[HSE06] In₂Sc₄O₉ in P3̄c1, no. 165: theoretical minimum vertical gap between the valence and conduction bands = 5.56 eV
[r²SCAN] alpha-VIr in Cmmm, (021) surface: E_surf = 2.85 J/m2
[r²SCAN+rVV10] LaAsSe in Pnma, no. 62: shear modulus = 41 GPa, Young's modulus = 101 GPa
[r²SCAN+U] CaCo3O(PO4)3 in P21/m: mean free path at which the normalized cumulative κph reaches 0.5 at room temperature in r²SCAN+U BTE calculations = 8.1 nm, four-phonon contribution to the total scattering rate of heat-carrying phonons at room temperature (BTE, r2SCAN+U) = 21.6 %, proportion of r2SCAN+U κ_lat remaining with grain-boundary scattering in 50 nm grains at room temperature = 83 %
[phonons alone in r²SCAN, at 300 K] TbB₂C in Pbam, no. 55: electronic mean free path ℓ at room temperature calculated with r²SCAN = 7.5 nm
[r²SCAN+rVV10, from the optical spectrum] NbZrS₄ in P3̄m1, no. 164: plasma frequency of the Drude term = 2.21 eV
[r²SCAN] Fe₃Mn₅Si₁₆ in P4/mmm, no. 123 (remark: the magnetic order is undecided): magnetization M = 0.10 Bohr magnetons per atom
[r²SCAN+rVV10] BiRhMg in F4̄3m, no. 216: theoretical density = 8.80 g cm⁻³, E_compound − E_competing phases = 45 meV atom⁻¹, atomization energy per atom = 3.72 eV atom⁻¹, electronic DOS g(EF) = 0.58 per eV per atom
[r²SCAN] Sn₂Cu₃KO₆ in C2/m, no. 12: volume per atom = 14.2 Å^3/atom
[r²SCAN] SnAg₃ in P6₃/mmc, no. 194: transport spin polarization (negative if minority spins dominate) = 0.00 %, minimum plasma energy ħω_p over all directions = 6.11 eV, maximum directional plasma frequency ωp,max = 6.51 eV, product of bulk resistivity and electron mean free path = 13.5 10⁻¹⁶ Ω m², ρ × λ (best axis) = 12.2 10⁻¹⁶ Ω m², highest ρλ among the transport axes = 14.3 10⁻¹⁶ Ω m²
[evGW0] Be₂PN₃ in Cc, no. 9: theoretical VBM–CBM gap = 5.96 eV
[r²SCAN+U] Mo₃MgSrO₈ in P6₃mc, no. 186: shear modulus = 51 GPa, Young's modulus = 130 GPa
[vdW-DF3-opt2] Ac₂OTe₄ in Amm2, no. 38: theoretical density = 7.60 g cm⁻³, E_compound − E_competing phases = 59 meV atom⁻¹, electronic DOS g(EF) = 0.18 per eV per atom
[r²SCAN] Ir₈MgSc₄Lu₃ in P4/mmm, no. 123: volume per atom = 17.1 Å^3/atom
[r²SCAN] Ni3Zn in Pm-3m: volume per atom = 11.0 Å^3/atom
[r²SCAN+rVV10] Be₉Si₃N₁₀ in Pm, no. 6: volume per atom = 7.6 Å^3/atom
[r²SCAN, from the Fermi surface] L12 Pt₃Ti in Pm3̄m, no. 221: mean plasma frequency = 2.52 eV
[r²SCAN] ZnCoMn5N7 in Cm, (20-3) surface: E_surf = 0.90 J/m2
[r²SCAN] Bi₂MgCs₄ in I4/mcm, no. 140, (210) surface (remark: perhaps lowered by a distortion): E_surf = 0.10 J/m2
[r²SCAN] TiHf₃Pb₄O₁₂ in Pc, no. 7: theoretical density = 9.59 g cm⁻³, E_compound − E_competing phases = 19 meV atom⁻¹
[r²SCAN+rVV10] Cs2TlAs3P4 in Cc, (11-1) surface: E_surf = 0.18 J/m2
[r²SCAN] Ti2V3C5 in R-3m: r2SCAN resistivity of a square wire of width 8 nm at room temperature = 80.7 micro-ohm cm
[r²SCAN] LiAl₄O₈H₃ in R3m, no. 160: ion-clamped dielectric constant = 2.87, lowest optical phonon frequency ω_opt(Γ) = 48 cm⁻¹, wavenumber of the highest vibrational mode at the Brillouin zone center with TO–LO splitting = 2360 cm⁻¹, average frequency of the IR-active modes = 297 cm⁻¹
[PBE0, of the electrons alone, at long wavelengths] MgCl₂ in Fd3̄m, no. 227: Δn = 0.000, refractive index = 1.629; vs expt.: MgCl2 (R-3m): refractive index 1.59 (298 K)
[r²SCAN] ZnYO₂F in R3m, no. 160: K0 = 139 GPa
[r²SCAN+rVV10] Be₂N₃H₃B₂F₄ in R3, no. 146: volume per atom = 10.2 Å^3/atom
[r²SCAN+U] NiK₂O₂ in Pa3̄, no. 205 (remark: the magnetic order is undecided): maximum magnetic moment on an individual atom = 1.32 μ_B, magnetic polarization J = 0.20 T, energy by which FM order is favored over the best competing order = 1 meV per magnetic atom
[r²SCAN] BaMgPt2O6 in Pnma: shear modulus = 64 GPa, Young's modulus = 167 GPa
[r²SCAN] ScAsS3 in Pnma: ΔHf = -1.11 eV atom⁻¹
[TASK] SnP₂S₆ in R3, no. 146: theoretical VBM–CBM gap = 2.05 eV; vs expt.: band gap 2.3 eV (layered rhombohedral R3, single crystal, UV-Vis-NIR transmission)
[PBEsol] MoNb₄Hf in P4/mmm, no. 123: theoretical VBM–CBM gap = 0.00 eV
[r²SCAN] HgCsSb in I4/mmm, no. 139: theoretical density = 4.29 g cm⁻³, E_compound − E_competing phases = 114 meV atom⁻¹, atomization energy per atom = 1.60 eV atom⁻¹